C18H6Ca3O12 [R-3] | DFT-HSE06 | calculated E_gap: 4.52 eV
tetragonal PbPdF₄ (lead palladium fluoride) [I4/mcm] | DFT-HSE06 | calculated E_gap: 3.05 eV
RbBiS2 [R3m] | DFT-HSE06 | calculated E_gap: 2.02 eV; vs lab value: RbBiS2 (R-3m): band gap 1.36 eV (300 K, thermal gap)
orthorhombic FrYbMnSe₃ (francium ytterbium manganese selenide) [Cmcm] | DFT-HSE06 | calculated E_gap: 0.97 eV
monoclinic Li₂Sc₂NpS₆ (lithium scandium neptunium sulfide) [C2/m] | DFT-HSE06 | calculated E_gap: 2.80 eV
cubic La₄MgSn₁₂ intermetallic [Im3̄m] | DFT-r2SCAN | calculated E_gap: 0.00 eV
monoclinic Cs₄AuIBr₂ [P2/m] | r2SCAN+rVV10 | calculated E_gap: 3.62 eV
monoclinic HgCd(CO₃)₂ [C2/c] | DFT-HSE06 | calculated E_gap: 3.21 eV
CuTiS2 [R3m] | DFT-HSE06 | calculated E_gap: 0.00 eV
hexagonal ordered TaSe₀.₅S₁.₅ [P6̄m2] | DFT-HSE06 | calculated E_gap: 0.00 eV
Rb3Pb2MnF9 [P-3m1] | DFT-HSE06 | calculated E_gap: 4.23 eV
tetragonal CmFeAsO [P4/nmm] | DFT-HSE06 | calculated E_gap: 1.06 eV
MgSiAsP [I212121] | DFT-HSE06 | calculated E_gap: 1.89 eV
MnSb2N4H8S4 [C2/c] | DFT-HSE06 | calculated E_gap: 1.99 eV
tetragonal Sr₄CaFe₅O₁₅ (strontium calcium iron oxide) [P4/m] | DFT-HSE06 | calculated E_gap: 0.00 eV
hexagonal ZnTe [P6₃mc] | DFT-HSE06 | calculated E_gap: 2.35 eV; vs lab value: ZnTe (P63mc): band gap 2.3 eV (nanostructure, micro-photoluminescence of single nanowires at room temperature)
tetragonal MnPd₄Pt₄ intermetallic [I4/mmm] | DFT-r2SCAN | calculated E_gap: 0.00 eV
Mg14TiVO16 [P4/mmm] | DFT-HSE06 | calculated E_gap: 1.79 eV
rhombohedral CaZnPBr [R3̄m] | DFT-HSE06 | calculated E_gap: 2.15 eV
K2MoI4Cl2 [C2/m] | DFT-HSE06 | calculated E_gap: 0.86 eV
Ba2SrCa3Te6 [C2/m] | DFT-HSE06 | calculated E_gap: 2.21 eV
orthorhombic Ba₃SnS₄ (barium tin sulfide) [Pmm2] | DFT-HSE06 | calculated E_gap: 1.29 eV
trigonal BaAg₂MgV₂O₈ [P3̄] | GW (G0W0@r2SCAN) | calculated E_gap: 4.56 eV
BiTaO4 [Cm] | DFT-HSE06 | calculated E_gap: 4.19 eV; vs lab value: BiTaO4 (P-1): band gap 2.77 eV (powder, UV-visible diffuse reflectance)